At the LDA level, orthorhombic SnHfN2 in Ima2 shows a V/N of 16.2 Å³/atom.

At the PBEsol level, cubic BaZrO3 shows a V/N of 14.7 Å³/atom. In the lab, it shows a volume of 14.73 Å³/atom (diffraction).

According to rigid-ion Morse (force field), rhombohedral Ca2TiSnO6 in R3 has a V/N of 12.9 Å³/atom.

At the PBE+D3(BJ) level, monoclinic SnGeBi4Se8 in Cm shows a V/N of 27.3 Å³/atom.

At the SevenNet-l3i5+D3(BJ) (machine-learned potential) level, WMo3S8 in Pm shows a V/N of 17.3 Å³/atom.

At the r2SCAN level, tetragonal Al2TaVO8 in I-4 shows a V/N of 9.6 Å³/atom.

According to LDA, tetragonal Zn2In2Se3S in P4/mmm has a V/N of 20.2 Å³/atom.

According to PET-OMat-S (machine-learned potential), orthorhombic ordered W0.5Mo0.5 in Imma has a V/N of 16.0 Å³/atom.